- strontium copper oxide (Sr2CuO3) (space group Immm), (1 0 0) surface, 7.1 Å thick: GGA-PBEsol (remark: doubtful: it includes the strain energy of another functional's geometry) surface energy per unit area 1.48 J/m2
- PdSe (space group P63/mmc), (10-10) surface, 9.9 Å film: GGA-PBEsol surface energy per unit area 0.61 J/m2
- β-GaSe (space group P63/mmc), sheet, 1 layer: LDA IP 5.86 eV [lab value: GaSe (phase not stated): ionisation energy 5.4 eV]
- Bi2STe2, 2D sheet: GGA-PBEsol hole eff. mass (directional harmonic avg.) 0.338 m₀, alloy formation energy referenced to the corresponding Bi2Te3 and Bi2S3 sheets 35.42 meV per atom
- MoS3Se3W2 (space group Cm), 2D sheet, 2 layers thick: HSE06@PBE calculated E_gap 1.78 eV
- W2CoNi (space group Pmmm), (110) surface, 6.4 Å film: AM05 (remark: doubtful: it includes the strain energy of another functional's geometry) surface energy per unit area 3.21 J/m2
- rutile SnO2 (space group P42/mnm): GGA-PBEsol calculated maximum gap around the Fermi energy 0.925 eV, calculated energy of the lowest unoccupied state relative to the highest occupied state 0.925 eV [lab value: band gap 3.3 eV (powder, diffuse-reflectance absorption edge)]
- titanium niobium silicide (TiNbSi2) (space group Immm): GGA-PBE lattice constant a 3.569 Å, unit-cell edge length b 4.550 Å, cell parameter along the c axis 7.536 Å